First-principles data

- Li-Pt-In compound Li2PtIn [P4/nmm]: r²SCAN, from the optical spectrum conduction-electron plasma energy 5.66 eV
- Na-Sr-Ni-Bi compound Na3SrNiBi5 [P21/m]: r²SCAN, from the optical spectrum conduction-electron plasma energy 5.87 eV
- LiCa2Ge6 [Amm2]: r²SCAN, from the optical spectrum conduction-electron plasma energy 5.74 eV
- 1T-silicon ditelluride, wavelength: 1240, thickness: 10: r²SCAN, from the optical spectrum conduction-electron plasma energy 3.63 eV
- MoVLaBaO6 [F-43m]: r²SCAN, from the optical spectrum conduction-electron plasma energy 2.68 eV
- TaC (tantalum carbide) [P63/mmc]: r²SCAN+rVV10, from the optical spectrum conduction-electron plasma energy 4.30 eV; vs expt.: TaC (Fm-3m): plasma energy = 7.9 eV (fit to optical phase data)
- Ga2TaO3 (gallium tantalum oxide) [P-31m]: r²SCAN+rVV10, from the optical spectrum conduction-electron plasma energy 6.05 eV
- MnPtGe [Pnma], wavelength: 633, thickness: 10: r²SCAN, from the optical spectrum conduction-electron plasma energy 3.00 eV
- Li3Mg2Si5 (lithium magnesium silicide) [P4/mmm]: r²SCAN, from the optical spectrum conduction-electron plasma energy 7.98 eV
- Sb5Te4 [P-3m1]: r²SCAN+D4, from the optical spectrum conduction-electron plasma energy 3.95 eV
- Sc-Ni-Ga compound Sc7Ni2Ga [P42/nmc], wavelength: 633, thickness: 10: r²SCAN, from the optical spectrum conduction-electron plasma energy 0.85 eV
- Cu-Al compound Cu13Al3 [Amm2]: r²SCAN, from the optical spectrum conduction-electron plasma energy 7.14 eV
- In9O8 (indium oxide) [Fm-3m]: r²SCAN, from the optical spectrum conduction-electron plasma energy 2.47 eV
- Zr2CN [C2/m]: r²SCAN, from the optical spectrum conduction-electron plasma energy 6.17 eV
- NiRh3Si8 (nickel rhodium silicide) [Pm-3m]: r²SCAN, from the optical spectrum conduction-electron plasma energy 4.27 eV
- Na-Sn-Bi compound Na3SnBi2 [P4/mmm]: r²SCAN+rVV10, from the optical spectrum conduction-electron plasma energy 7.48 eV
- Pd6Te (palladium telluride) [R-3m]: r²SCAN, from the optical spectrum conduction-electron plasma energy 4.63 eV
- Ti8C3N5 [R-3m]: r²SCAN, from the optical spectrum conduction-electron plasma energy 6.10 eV
- Hf-Zr-Cu compound HfZrCu [I4mm], wavelength: 633, thickness: 10: r²SCAN, from the optical spectrum conduction-electron plasma energy 3.59 eV
- Ti4AlSi2N8 [R3m], wavelength: 555, thickness: 200: PBEsol, from the optical spectrum conduction-electron plasma energy 3.65 eV
- delta-hafnium nitride: r²SCAN, from the optical spectrum conduction-electron plasma energy 9.33 eV; vs expt.: HfN (Fm-3m): plasma energy = 7.3 eV (film, 295 K, Drude-Lorentz fit to published optical spectra)
- Li-Pd-Sn compound Li2PdSn [F-43m]: r²SCAN, from the optical spectrum conduction-electron plasma energy 7.32 eV
- TaSe3 (tantalum triselenide) [P21/m], wavelength: 633, thickness: 10: r²SCAN, from the optical spectrum conduction-electron plasma energy 0.97 eV
- Ga5N4 (gallium nitride) [P3m1]: r²SCAN, from the optical spectrum conduction-electron plasma energy 3.03 eV
- PdAlO2 [R-3m]: r²SCAN, from the optical spectrum conduction-electron plasma energy 4.04 eV
- Zr2PTe2 [R-3m]: r²SCAN+D4, from the optical spectrum conduction-electron plasma energy 3.57 eV
- Mg2Zr3N5 [C2/m]: r²SCAN+rVV10, from the optical spectrum conduction-electron plasma energy 3.71 eV
- Y2Sc4SiS5 [C2/m]: r²SCAN, from the optical spectrum conduction-electron plasma energy 4.51 eV
- Li-Pt-Al compound LiPt2Al4 [R-3m], wavelength: 800, thickness: 10: PBEsol, from the optical spectrum conduction-electron plasma energy 7.44 eV
- Ba7Bi8O24 (barium bismuth oxide) [Pm-3m]: r²SCAN, from the optical spectrum conduction-electron plasma energy 3.72 eV
- CaIn2Se3 [P-3m1]: r²SCAN+rVV10, from the optical spectrum conduction-electron plasma energy 1.79 eV
- FeCo3Si8 [Pm-3m]: r²SCAN, from the optical spectrum conduction-electron plasma energy 5.62 eV